DFT results

monoclinic Mg5Be2B12 (P2/m, No. 10)
functional: DFT-PBE
shear modulus: 101 GPa
Young's modulus: 244 GPa

H4Si6CO12 (R-3m)
functional: DFT-r2SCAN
volume: 17.2 Å³ per atom

monoclinic NaZr2TiF11 (C2/m, No. 12)
functional: DFT-r2SCAN
volume: 14.7 Å³ per atom

monoclinic AgHgMnCl5 (Cc, No. 9)
functional: r2SCAN+rVV10
volume: 23.8 Å³ per atom

Cu6CrO8Cl (Fm-3m)
functional: DFT-r2SCAN
density: 5.51 g/cm³
cohesive energy: 4.20 eV/atom
states at Fermi level: 0.07 per eV per atom

monoclinic Rb3TmS3 (C2/m, No. 12)
functional: DFT-HSE06
remark: 4f levels left out
calculated band gap: 3.48 eV

ThOBr (P4/nmm)
functional: r2SCAN+rVV10
density: 8.55 g/cm³
cohesive energy: 6.33 eV/atom
states at Fermi level: 0.511 per eV per atom

Cr4O3(AsO4)2 (P-1)
functional: r2SCAN+U
net moment: 0.00 μB per atom

orthorhombic Ra7Ba2Bi2S6 (Imm2, No. 44)
functional: r2SCAN+rVV10
energy of formation: -1.84 eV per atom

RbNi2F6 (P-31m)
functional: r2SCAN+rVV10
volume: 15.3 Å³ per atom

rhombohedral KInSe2 (R-3m, No. 166)
functional: r2SCAN+rVV10
net moment: 0.00 μB per atom

rhombohedral Mg2Rh4Sn3 (R-3m, No. 166)
functional: DFT-r2SCAN
net moment: 0.00 μB per atom

tetragonal LaTeCl (P4/nmm, No. 129)
functional: DFT-PBE
energy of formation: -1.99 eV per atom

orthorhombic GeTe (Pnma, No. 62)
functional: r2SCAN+rVV10
shear modulus: 14 GPa
Young's modulus: 36 GPa
measured: GeTe (R3m): shear modulus 20 GPa (resonant ultrasound spectroscopy at room temperature), Young's modulus 50.9 GPa (resonant ultrasound spectroscopy at room temperature)

triclinic Tl3Bi2Mn2Cl13 (P1, No. 1)
functional: DFT-r2SCAN
energy of formation: -1.30 eV per atom

monoclinic LiDyTe2 (P2/m, No. 10)
functional: r2SCAN+rVV10
density: 5.76 g/cm³
energy above competing phases: 27 meV/atom